Calculated properties

According to r²SCAN, the (110) surface of Gd2AgZn (P4/mmm) (5.1 Å film) has a specific surface energy of 1.01 J m-2.
According to mBJ, Al incorporated on the Ga sublattice (site 4 of 4) in ordered GaP₀.₅As₀.₅ (#26) (12.5% Al substitution) has a calculated widest DOS gap near the Fermi level E_F of 2.008 eV and a calculated ε(lowest unoccupied) − ε(highest occupied) of 2.008 eV. As measured, undoped GaP0.5As0.5 (alloy, F-43m) has a band gap of 2.0 eV (300 K).
At the MS-PBEl level, the (110) surface of Mg5NiZn4 (P4/mmm) (9.0 Å film) (remark: doubtful: the cells may differ in a second way, such as a distortion that only some of them made, so their differences needn't come from the stated change) shows a workfunction of 3.81 eV.
At the GGA-PBEsol level, a neutral Ru vacancy defect (site 1 of 3) in Sc₄VRu₅ (#123) (40-atom supercell, referenced to the pure elements) shows an E_f of 0.84 eV.
According to HSE, a neutral B interstitial defect in CaRh₆Ge₃Sb (#187) (33-atom simulation cell) has a N(E) within ~0.4 eV of E_F of 0.273 states/eV per atom.
According to GGA-PBEsol, a neutral O interstitial defect in HfIrRh₂ (#123) (32-atom simulation cell) has a N(E) within ~0.4 eV of E_F of 0.767 states/eV per atom.
At the HSE12s level, a (010) slab of RbBeCl₃ (#36) (20.6 Å thin film) shows a calculated E_g (direct) of 6.484 eV.
At the rVV10 level, HfZrS₂Te₂ (#10) shows a G_VRH of 18.84 GPa, a Young's modulus E in the Hill approximation of 47.31 GPa and a Poisson's ratio (Voigt–Reuss–Hill average) of 0.256.
According to HSE, a (110) slab of WMn₂Ga (#225) (6.2 Å thin film) has a calculated E_gap of 0.00 eV.
According to rev-vdW-DF2, C incorporated on the B sublattice in BaAg₂BSe₄ (#121) (substituted fraction x = 1/4) has a N(E) within ~0.4 eV of E_F of 0.317 states/eV per atom.
According to GGA-PBEsol, a neutral O interstitial in Ti₂VO₅ (#15) (32-atom simulation cell) (remark: doubtful: it relaxed to a cell whose proportions differ from the given one's by over 8%) has a total magnetization of the cell of 8 Bohr magnetons and a maximum spin magnetic moment on a single atom of 1.466 Bohr magnetons.
According to r²SCAN, the (100) surface of Hf2RuGe2 (P4/mbm) (9.6 Å film) has a workfunction of 4.14 eV.
At the r²SCAN level, a (110) slab of Bi₂Ge₂O₇ (#12) (5.7 Å thin film) shows an E_vac − E_CBM of 3.58 eV.
At the TASK level, a film with its surfaces parallel to the (010) planes of Cd₂HgTe₃ (~14 Å thick ({110} of the parent cubic lattice), outermost Te replaced by S) shows a calculated E_gap of 1.44 eV.
According to SG4, Pd₃PtAu₂Zn₂ (#107) (remark: doubtful: it includes the strain energy of another functional's geometry) has a formation energy from the elements of -0.34 eV per atom.
At the HSE level, the (100) surface of Rh3GeBi2 (Cmc21) (17.4 Å film) shows a calculated E_gap of 0.00 eV.
According to r²SCAN, a (11-20) slab of Ti₄NiGaN₂ (#187) (5.9 Å thin film) has a specific surface energy of 2.12 J m-2.
According to GGA-PBEsol, AgAlTeSe (I212121) has a calculated E_gap of 0.61 eV.
At the GGA-PBEsol level, Pd incorporated on the Ge sublattice (site 1 of 2) in ZrTiGe₂O₈ (#3) (substituted fraction x = 1/4) shows a substitutional energy of 4.24 eV.
At the r²SCAN level, a neutral Rh vacancy defect (site 3 of 3) in Mo₂IrRh₅ (#38) (32-atom simulation cell) shows a N(E) within ~0.4 eV of E_F of 0.751 states/eV per atom.
According to HISS, the (010) surface of Y6SbTe3S2 (C2/m) (6.2 Å film) has a N(E) within ~0.2 eV of E_F of 0.514 states/eV per atom.
At the PET-MAD-S 1.6 (machine-learned potential) level, a (110) slab of RhAg₃Zn₄ (#123) (6.5 Å thin film) shows a specific surface energy of 1.19 J m-2.
According to vdW-DF-C09, a (110) slab of RbKMnF₆ (#216) (8.8 Å thin film) (remark: doubtful: it includes the strain energy of another functional's geometry) has a specific surface energy of 0.34 J m-2.
At the HSE level, ordered Mg₀.₈Zn₀.₂Y (#123) shows a formation energy from the elements of -0.19 eV per atom.
At the GGA-PBEsol level, La incorporated on the Sr sublattice in SrMgSi (#62) (substituted fraction x = 1/16) shows a calculated ε(lowest unoccupied) − ε(highest occupied) of 0.000 eV.
At the GGA-PBEsol level, a (101) film of CaLa2O2 (about 12 Å thick (on the ordered crystal's own axes), with Pr for the outermost La) (remark: doubtful) shows a total magnetic moment per atom of 0.35 μB/atom.
According to MS-PBEl, Zn incorporated on the In sublattice in InCoF₆ (#148) (substituted fraction x = 1/4) (remark: doubtful: the cells may differ in a second way, such as a distortion that only some of them made, so their differences needn't come from the stated change) has a N(E) within ~0.4 eV of E_F of 0.331 states/eV per atom.
According to r²SCAN, CaYRhGa (#38) has a unit cell dimension a of 4.041 Å, a unit-cell edge length b of 4.099 Å and a unit-cell edge length c of 11.23 Å.
At the PET-OMAD-S (machine-learned potential) level, a neutral Ca vacancy defect in Ca₂Ir₄ZnGe₃ (#115) (30-atom supercell, referenced to the pure elements) shows an E_f of 3.66 eV.
At the WC level, the (0001) surface of TiW3 (R-3m) (5.5 Å film) (remark: doubtful: it includes the strain energy of another functional's geometry) shows a specific surface energy of 3.72 J m-2.
At the GGA-PBEsol level, a (110) slab of Ta₅Mo₄Pt (#123) (4.6 Å thin film) shows a N(E) within ~0.2 eV of E_F of 1.102 states/eV per atom.
At the HSE level, a (11-20) slab of ZnAlAsSe (#160) (8.0 Å thin film) shows a specific surface energy of 0.58 J m-2.